First-principles data

DFT (PBE) gives Ti2MnCo (P4/mmm) an elastic modulus C44 of 59.75 GPa and a largest atomic spin magnetic moment of 0.376 μ_B. DFT-LDA predicts that t-tellurium(0001) surface (6.0 Å thin film) has an ionization potential of 5.53 eV. In the lab, Te (P3121) shows an ionisation energy of 4.9 eV (photoemission threshold). SevenNet-l3i5 (machine-learned potential) gives CdO₄SnZn (Imma, no. 74) a formation energy of -1.29 eV per atom. DFT (PBEsol) gives a (001) film of manganese monophosphide (roughly 9 Å in thickness, outermost P sites occupied by As) (remark: doubtful: the cells may be in different spin or electronic states, so their differences needn't come from the stated change) a density of states N(E) averaged over approximately EF ± 0.2 eV of 0.743 states/eV per atom, a spin polarisation of the electronic states near the Fermi level of -12.97 % and a largest atomic spin magnetic moment of 2.088 μ_B. r2SCAN+D3(BJ)-ATM gives a neutral sulfur-site vacancy (V_S) (site 1 of 4) in In₂SSe (P1, no. 1) (32-atom supercell) a calculated maximum bandgap in the neighbourhood of the Fermi energy of 0.474 eV and a calculated HOMO-LUMO energy gap ΔEHL of 0.474 eV. DFT (PBE) predicts that wurtzite gallium monoarsenide (P6₃mc, no. 186) (remark: doubtful: it includes the strain energy of another functional's geometry) has a formation energy of -0.33 eV per atom. As measured, GaAs (zincblende, F-43m) has a formation enthalpy of -74 kJ/mol. DFT (PBE) gives GeNi₂Si (Pmc2₁, no. 26) a formation energy of -0.39 eV per atom. DFT (PBEsol) gives Ge₂MgTe₆Zn (Pm, no. 6) a mean nearest-neighbour (NN) distance of magnesium for a coordination number of 5 of 2.895 angstrom and a mean nearest-neighbour (NN) distance of zinc for a coordination number of 5 of 2.775 angstrom. DFT (PBE) gives AlCoNiTi(110) surface (P4mm, no. 99) (8.3 Å thin film) an E_vac − EF of 4.02 eV. PET-OMat-S (machine-learned potential) gives a neutral Si-on-Pd antisite in PdNiSi2 (Pmn21) (32-atom cell, from the pure elements) a ΔEf of 2.44 eV. PET-OMat-S (machine-learned potential) predicts that Hf₃N₅Zr₂ (C2/m, no. 12) has a formation energy of -1.82 eV per atom. optB88-vdW predicts that the (010) surface of InGa2P3 (Imm2) (11.8 Å film) has an ionization potential of 5.29 eV. WC gives GaIn₂P₃(010) surface (Imm2, no. 44) (6.1 Å thin film) an E_vac − E_CBM of 4.53 eV. DFT (r2SCAN) gives neutral tin on the silicon site (Sn_Si) (4-fold site) in Ge₃N₈Si₂Sn (R3m, no. 160) (28-atom supercell, referenced to the pure elements) (remark: doubtful: it includes the strain energy of another functional's geometry) a ΔEf of 2.30 eV. MACE-MPA-0 (machine-learned potential) predicts that neutral sulfur on the mercury site (S_Hg) (site 2 of 2) in Cd₃Hg₂S₅ (R3m, no. 160) (30-atom supercell, referenced to the pure elements) has a ΔEf of 1.96 eV. DFT (PBE) predicts that the (110) surface of ZnTe (F-43m) (17.2 Å film) has an E_vac − E_CBM of 3.44 eV. In the lab, ZnTe (F-43m) shows an electron affinity of 3.53 eV. PBE0@PBE gives a sheet of I₈Pb₃Sn (P2/m, no. 10) (1 ML) (remark: doubtful: the step to a band edge, which was taken from another method's bands, may not hold here) a calculated direct gap Eg,dir of 3.763 eV. PET-OMat-S (machine-learned potential) gives sulfur replacing germanium (S_Ge) (site 5 of 5) in GeSi (Cm, no. 8) (1/15 substitution) a ΔE_sub of 1.30 eV. optB86b-vdW predicts that the (001) surface of fcc Ir (Fm-3m) (15.3 Å film) (remark: doubtful: it includes the strain energy of another functional's geometry) has a surface energy per unit area of 3.27 J/m^2. PBEsol+D3 gives the (10-11) facet of hexagonal diamond (carbon) (hydrogen-terminated film, 8.7 Å thick) (remark: doubtful: it includes the strain energy of another functional's geometry) an E_surf with the bulk solid and H₂ molecules as reference states of -0.876 J/m^2. DFT (PBEsol) predicts that fcc lanthanum metal(001) surface (7.7 Å thin film) has a surface energy per unit area of 0.78 J/m^2. DFT (PBEsol) predicts that delta′-niobium(III) nitride has a density of states N(E) averaged over approximately EF ± 0.2 eV of 0.207 states/eV per atom and a Fermi velocity averaged over the Fermi surface of 4.554 10⁵ m/s. r2SCAN+rVV10 gives hexagonal diplatinum silicide a density of states N(E) averaged over approximately EF ± 0.2 eV of 0.190 states/eV per atom. DFT (PBEsol) predicts that CGe₃ (P-6m2, no. 187) has a volume of 17.4 Å3/atom. DFT-LDA gives the (110) surface of Na2S (Fm-3m) (20.3 Å film) a surface energy per unit area of 0.48 J/m^2. HSE06@PBE gives a sheet of GaInSeTe (Cm, no. 8) (2 layers thick) an E_vac − E_CBM of 4.05 eV. DFT (PBEsol) gives Al₁₂Mo(001) surface (Im-3, no. 204) (11.3 Å thin film) an average nearest-neighbor distance of 2.687 angstrom, a film thickness (nucleus to nucleus) of 10.02 angstrom and a shortest interatomic contact of 2.624 angstrom. hybrid DFT (HSE06) gives Al₂NP(11-20) surface (R3m, no. 160) (3.4 Å thin film) a calculated bandgap of 3.56 eV. r2SCAN+SOC gives sulfur replacing bromine (S_Br) in a sheet of Br₂Ca₂CuO₂ (1/8 substitution) (remark: doubtful) an E_vac − EF of 5.76 eV. PBEsol+D3 predicts that CdO₃Zn₂ (P3m1, no. 156) (remark: doubtful: it includes the strain energy of another functional's geometry) has a formation energy of -1.31 eV per atom. DFT (PBE) gives a sheet of Hf₂Se₇TeTiZr an E_vac − EF of 5.10 eV. WC gives a neutral boron-site vacancy (V_B) (next to 3 N and 1 P) in B₂NP (R3m, no. 160) (28-atom supercell, referenced to the pure elements) (remark: doubtful: it includes the strain energy of another functional's geometry) a ΔEf of 1.03 eV.